Computed values

NbNBr, sheet | r2SCAN (remark: doubtful) | vacuum work function 4.71 eV
ZrTa3Si4 (Pmm2) | PBEsol | density of states N(E) averaged over approximately E_F ± 0.2 eV 0.443 states/eV per atom
NbO2 (Fm-3m, no. 225) | AM05 (remark: doubtful: it includes the strain energy of another functional's geometry) | relative energy E_rel (reference: C2/m structure) 195.7 meV/atom
ordered Ge0.3Si0.7 (Imm2, no. 44), -1.5% biaxial strain in the (001) plane | revTPSS (remark: doubtful: the gap is so narrow that the bands may be inverted) | directional harmonic mean hole mass ⟨1/m_h*⟩⁻¹ 0.186 mₑ
CdSr3F8 (Pm-3m, no. 221) | PBE | directional harmonic mean hole mass ⟨1/m_h*⟩⁻¹ 3.750 mₑ | G_Hill 26.27 GPa | aggregate Young's modulus Y (VRH) 70.12 GPa | stiffness matrix element C11 124.7 GPa | stiffness matrix element C12 43.52 GPa
CuInO2 (P4mm), at 16 GPa | PBE+D3(BJ) | V/N 10.9 Å³/atom; vs observed: CuInO2 (R-3m) at ambient pressure: volume = 13.60 Å³/atom (diffraction)
VTaS5 (I4mm, no. 107) | SevenNet-l3i5 (machine-learned potential) | V/N 31.9 Å³/atom
MgCdSn2O6 (R3) | PBE | electron band mass 0.22 mₑ
Al2InAs2P (P3m1, no. 156) | r2SCAN | bulk modulus B_0 73 GPa
ordered AlP0.75As0.25 (Amm2, no. 38) | GFN1-xTB (tight binding) | softest optical mode frequency at q = 0 (negative if unstable) 68.91 1/cm
zinc-blende AlP (F-43m, no. 216), +2.4% biaxial strain in the (110) plane | GW (G₀W₀@PBE) | calculated E_gap 2.24 eV; vs observed: unstrained AlP (F-43m): band gap = 2.5 eV (0 K)
In7P5As2 (R3m, no. 160), +1.5% biaxial strain in the (0001) plane | SevenNet-0 (machine-learned potential) | V/N 27.8 Å³/atom
Li12DyFe (Fm-3c) | PBE | V/N 19.4 Å³/atom
K4ZnP2 (C2221), +4.5% biaxial strain in the (001) plane, other dimensions held | TPSS | calculated minimum direct band gap 1.100 eV
Sn4SSeTe2 (Pm, no. 6), on the lattice of Ge4SSeTe2 | rVV10 | mean distance to the closest neighbouring atom 2.771 Å | mean first-shell distance at the Sn site 2.827 Å
ordered Si2.5Ge0.5C2 (Cm, no. 8) | PET-OMat-S (machine-learned potential) | formation energy from the elements 0.17 eV per atom
SnCd2MgO4 (P3m1, no. 156), on the lattice of MgCd2ZnO4 | LDA | density of states N(E) averaged over approximately E_F ± 0.2 eV 0.141 states/eV per atom
AlBN2 (Pmm2, no. 25), at 4.5 GPa | rev-vdW-DF2 (remark: doubtful) | directional harmonic mean hole mass ⟨1/m_h*⟩⁻¹ 1.084 mₑ
GaYN2 (I41/amd, no. 141) | LDA (remark: without LO-TO splitting) | maximum zone-center phonon frequency (no LO-TO splitting) 644 1/cm
HfZr2O6 (I4/mmm, no. 139), at 3 GPa | BLYP | V/N 11.3 Å³/atom
Pb3La (Pm-3m, no. 221) | PBE | bulk modulus B_0 44 GPa
Pd3As2Se2 (C2/m, no. 12), +1.8% shear strain between [010] and [001] | PBEsol | density of states N(E) averaged over approximately E_F ± 0.4 eV 0.390 states/eV per atom | E_strain 0.171 meV/atom | shear component of the stress tensor 0.162 GPa
ordered Hg0.5Zn0.5I2, sheet | PBEsol | ionization potential 5.94 eV
beta-FeB (Pnma, no. 62), +1.6% biaxial strain in the (001) plane | PBEsol | V/N 8.0 Å³/atom; vs observed: unstrained FeB (Pnma): volume = 8.23 Å³/atom (300 K, diffraction)